DFT results

crystal & space group & method & result & lab value \\
\hline
orthorhombic CsMoO$_2$(PO$_4$) & Fddd, orthorhombic & r2SCAN & EFG tensor eigenvalue V$_{zz}$ for Cs -9.61 ×10²¹ V/m²; η$_Q$(Cs) 0.35; magnitude of the Cs quadrupole coupling constant 0.797 MHz; frequency of the uppermost Cs NQR line 0.169 MHz; EFG tensor eigenvalue V$_{zz}$ for Mo 7.84 ×10²¹ V/m²; η$_Q$(Mo) 0.69 & - \\
BaBiBS4 & C2/m & r2SCAN & electron effective mass along the b axis 0.21 mₑ; m$_e$* (30° from a*) 29 mₑ; effective mass of electrons at an angle of 30° to the crystallographic c axis 36 mₑ & - \\
TaNb5Te12 & C2/m & r2SCAN+rVV10 & Ta local moment 0.09 Bohr magnetons & - \\
orthorhombic AgCuIn$_2$Sn$_2$S$_8$ & Imm2, orthorhombic & r2SCAN shifted to the HSE06 gap & refractive index along the a axis at 589 nm 2.98; refractive index n along [010] at λ = 589 nm 3.04; refractive index along the c axis at 589 nm 2.99 & - \\
hexagonal NbMn$_2$ & P6$_3$/mmc, hexagonal & r2SCAN & formation energy from the elements -0.06 eV atom⁻¹ & formation enthalpy -45.2 kJ/mol (at 298 K, by drop calorimetry) \\
InGaAs2 & I-42d & GW (G₀W₀@r2SCAN) & calculated E$_g$^dir 0.86 eV; quasiparticle renormalization factor Z at the VBM 0.75; quasi-particle pole strength at the conduction band bottom 0.76; calculated SOC-corrected band gap 0.76 eV; calculated E$_g$^dir (with SOC) 0.76 eV & Ga0.5In0.5As (alloy): band gap 0.8 eV (polycrystal, 100 K, direct, n = 5e16 to 2.5e18 cm-3, photoconductivity); Ga0.5In0.5As (alloy, F-43m): band gap 0.72 eV (polycrystal, 300 K, direct, n = 5e16 to 2.5e18 cm-3, photoconductivity) \\
Co3B & Pnma & r2SCAN & D$_{calc}$ 8.43 g/cm^3 & density 8.13 g/cm³ (orthorhombic) \\
SrLaAu3 & Cmcm & r2SCAN & volume per atom 26.9 Å³/atom & - \\
rhombohedral Ag$_3$ScCl$_6$ & R-3, rhombohedral & r2SCAN + SOC & valence-band spin-splitting energy 0.00 meV; k-linear spin-splitting coefficient of the valence band 0.00 eV Å; spin-splitting energy ΔE (CB) 0.00 meV; conduction-band spin-splitting coefficient α 0.00 eV Å & - \\
triclinic C$_{17}$H$_{18}$O$_3$ & P-1, triclinic & r2SCAN+rVV10 & ⟨q$_{Bader}$⟩(C) 0.15 e; ⟨q$_{Bader}$⟩(H) 0.05 e; ⟨q$_{Bader}$⟩(O) -1.19 e & - \\
orthorhombic CaTiSb$_3$ & Pbcm, orthorhombic & r2SCAN+rVV10 & magnetization M 0.04 μ_B/atom & - \\
tetragonal BaLa$_2$Mn$_2$O$_7$ & I4/mmm, tetragonal & r2SCAN+U & bulk modulus 154 GPa & - \\